First-principles data

## tetragonal SrTiO3 (I4/mcm), +1% uniaxial strain along [100]
r2SCAN results
volume: 12 Å³/atom
experiment: unstrained SrTiO3 (I4/mcm): volume = 11.84 Å³/atom (diffraction)